We ran PBE on galena (lead sulphide) (Fm-3m) and found that its polycrystalline Poisson's ratio ν (Hill average) is 0.260, its longitudinal wave speed c$_{L}$ in a polycrystal is 3.571 km/s, its v$_{t}$ (polycrystal) is 2.034 km/s and its θ$_{D}$ from the mean sound velocity is 224.1 K. Experimentally, it has a Poisson's ratio of 0.27 (polycrystal, PECS sintered), a longitudinal speed of sound of 3450 m/s (300 K, ultrasonic pulse-echo), a transverse speed of sound of 1840 m/s, or 1.84 km/s (cubic, 298 K) and a Debye temperature of 225 K (cubic NaCl, calorimetric, three-dimensional Debye fit, 50 K to room temperature).
We ran PBEsol on rock-salt NbC (Fm-3m) and found that its polycrystalline Poisson's ratio ν (Hill average) is 0.228, its longitudinal wave speed c$_{L}$ in a polycrystal is 8.753 km/s, its v$_{t}$ (polycrystal) is 5.195 km/s and its θ$_{D}$ from the mean sound velocity is 770.1 K. Experimentally, it has a Poisson's ratio of 0.21 (fcc) and a Debye temperature of 790 K (calorimetric, T³ term of the low-temperature heat capacity).
We ran PBEsol on BST50 (Fm-3m) and found that its polycrystalline Poisson's ratio ν (Hill average) is 0.236, its longitudinal wave speed c$_{L}$ in a polycrystal is 7.721 km/s, its v$_{t}$ (polycrystal) is 4.540 km/s and its θ$_{D}$ from the mean sound velocity is 651.0 K.
When cubic perovskite potassium germanium iodide is calculated with PBEsol, the polycrystalline Poisson's ratio ν (Hill average) is 0.263, the longitudinal wave speed c$_{L}$ in a polycrystal is 2.966 km/s, the v$_{t}$ (polycrystal) is 1.681 km/s and the θ$_{D}$ from the mean sound velocity is 164.4 K.
When rocksalt scandium mononitride (Fm-3m) is calculated with LAK, the polycrystalline Poisson's ratio ν (Hill average) is 0.195, the longitudinal wave speed c$_{L}$ in a polycrystal is 10.38 km/s, the v$_{t}$ (polycrystal) is 6.388 km/s and the θ$_{D}$ from the mean sound velocity is 926.5 K. In the lab, it shows a Debye temperature of 721 K.
When Ba2YbSbO6 (Fm-3m) is calculated with PBE, the polycrystalline Poisson's ratio ν (Hill average) is 0.237, the longitudinal wave speed c$_{L}$ in a polycrystal is 5.832 km/s, the v$_{t}$ (polycrystal) is 3.425 km/s and the θ$_{D}$ from the mean sound velocity is 457.7 K.
We ran r2SCAN on half-Heusler VFeSb and found that its polycrystalline Poisson's ratio ν (Hill average) is 0.326, its longitudinal wave speed c$_{L}$ in a polycrystal is 5.780 km/s, its v$_{t}$ (polycrystal) is 2.935 km/s and its θ$_{D}$ from the mean sound velocity is 389.7 K.
When cubic perovskite barium titanium oxide is calculated with LDA, the polycrystalline Poisson's ratio ν (Hill average) is 0.235, the longitudinal wave speed c$_{L}$ in a polycrystal is 7.579 km/s, the v$_{t}$ (polycrystal) is 4.459 km/s and the θ$_{D}$ from the mean sound velocity is 636.6 K. Experiment gives BaTiO3 (P4mm) a Poisson's ratio of 0.34 (296 K), a longitudinal speed of sound of 5470 m/s, or 5.47 km/s (298 K, poled ceramic, along poling axis, constant D (piezoelectrically stiffened)) and a transverse speed of sound of 3.03 km/s (293 K, sample density 5.5 g/cm3).
When cubic lead zirconium oxide (Pm-3m) is calculated with revTPSS, the polycrystalline Poisson's ratio ν (Hill average) is 0.288, the longitudinal wave speed c$_{L}$ in a polycrystal is 5.881 km/s, the v$_{t}$ (polycrystal) is 3.209 km/s and the θ$_{D}$ from the mean sound velocity is 438.2 K.
We ran r2SCAN+D4 on magnesium selenide (F-43m) (with the lattice vectors of MgS) and found that its polycrystalline Poisson's ratio ν (Hill average) is 0.444.
When MgCdAl$_{4}$O$_{8}$ (magnesium cadmium aluminum oxide) (F-43m) is calculated with r2SCAN, the polycrystalline Poisson's ratio ν (Hill average) is 0.311, the longitudinal wave speed c$_{L}$ in a polycrystal is 8.489 km/s, the v$_{t}$ (polycrystal) is 4.445 km/s and the θ$_{D}$ from the mean sound velocity is 686.9 K.
When cubic LaAlO3 (Pm-3m) is calculated with PBE, the polycrystalline Poisson's ratio ν (Hill average) is 0.226, the longitudinal wave speed c$_{L}$ in a polycrystal is 7.528 km/s, the v$_{t}$ (polycrystal) is 4.478 km/s and the θ$_{D}$ from the mean sound velocity is 662.0 K.
When MgZnAl$_{4}$S$_{8}$ (magnesium zinc aluminum sulfide) (F-43m) is calculated with PBEsol, the polycrystalline Poisson's ratio ν (Hill average) is 0.303, the longitudinal wave speed c$_{L}$ in a polycrystal is 6.930 km/s, the v$_{t}$ (polycrystal) is 3.681 km/s and the θ$_{D}$ from the mean sound velocity is 465.4 K.
When CsCl-type CsAu (Pm-3m) is calculated with PBE, the polycrystalline Poisson's ratio ν (Hill average) is 0.230, the longitudinal wave speed c$_{L}$ in a polycrystal is 1.833 km/s, the v$_{t}$ (polycrystal) is 1.085 km/s and the θ$_{D}$ from the mean sound velocity is 104.1 K. In experiments on it, the Debye temperature is 72 K (CsCl type, 4.2 K, from recoil-free fraction relative to metallic Au, at 1 bar, 197Au Mössbauer spectroscopy).
When beryllium telluride (F-43m) is calculated with PBEsol, the polycrystalline Poisson's ratio ν (Hill average) is 0.225, the longitudinal wave speed c$_{L}$ in a polycrystal is 4.724 km/s, the v$_{t}$ (polycrystal) is 2.816 km/s and the θ$_{D}$ from the mean sound velocity is 330.7 K.
When Na$_{3}$NbS$_{4}$ (sodium niobium sulfide) (P-43m) is calculated with PBEsol, the polycrystalline Poisson's ratio ν (Hill average) is 0.340.
We ran r2SCAN on VO (Pm-3m) and found that its polycrystalline Poisson's ratio ν (Hill average) is 0.252, its longitudinal wave speed c$_{L}$ in a polycrystal is 9.452 km/s, its v$_{t}$ (polycrystal) is 5.446 km/s and its θ$_{D}$ from the mean sound velocity is 840.5 K. Experimentally, VO (Fm-3m) has a Debye temperature of 614 K.
When K2TaNbO6 (Fm-3m) is calculated with PBE, the polycrystalline Poisson's ratio ν (Hill average) is 0.229, the longitudinal wave speed c$_{L}$ in a polycrystal is 7.720 km/s, the v$_{t}$ (polycrystal) is 4.575 km/s and the θ$_{D}$ from the mean sound velocity is 641.2 K.
We ran r2SCAN on B20 NiSi (P213) and found that its polycrystalline Poisson's ratio ν (Hill average) is 0.395, its longitudinal wave speed c$_{L}$ in a polycrystal is 6.379 km/s, its v$_{t}$ (polycrystal) is 2.659 km/s and its θ$_{D}$ from the mean sound velocity is 401.0 K. Experimentally, NiSi (Pnma) has a Debye temperature of 497 K (single crystal, calorimetric, T^3 term of the low-temperature specific heat).
When Cs2ReCl6 (Fm-3m) is calculated with r2SCAN, the polycrystalline Poisson's ratio ν (Hill average) is 0.270, the longitudinal wave speed c$_{L}$ in a polycrystal is 2.402 km/s, the v$_{t}$ (polycrystal) is 1.349 km/s and the θ$_{D}$ from the mean sound velocity is 142.5 K.
When lithium thioantimonate (P-43m) is calculated with r2SCAN, the polycrystalline Poisson's ratio ν (Hill average) is 0.243, the longitudinal wave speed c$_{L}$ in a polycrystal is 3.025 km/s, the v$_{t}$ (polycrystal) is 1.762 km/s and the θ$_{D}$ from the mean sound velocity is 189.4 K.
We ran PBE on CsCl-type cobalt aluminide and found that its polycrystalline Poisson's ratio ν (Hill average) is 0.246, its longitudinal wave speed c$_{L}$ in a polycrystal is 7.282 km/s, its v$_{t}$ (polycrystal) is 4.228 km/s and its θ$_{D}$ from the mean sound velocity is 616.0 K. In experiments on it, the Debye temperature is 630 K (calorimetric, adiabatic low-temperature calorimetry).
We ran PBEsol+D3(BJ) on intermetallic BaAl$_{2}$ (Fd-3m) (with the lattice vectors of CaAl$_{2}$) and found that its polycrystalline Poisson's ratio ν (Hill average) is 0.248, its longitudinal wave speed c$_{L}$ in a polycrystal is 5.691 km/s, its v$_{t}$ (polycrystal) is 3.296 km/s and its θ$_{D}$ from the mean sound velocity is 401.1 K.
We ran PBEsol on B2 PdCu (Pm-3m) and found that its polycrystalline Poisson's ratio ν (Hill average) is 0.368.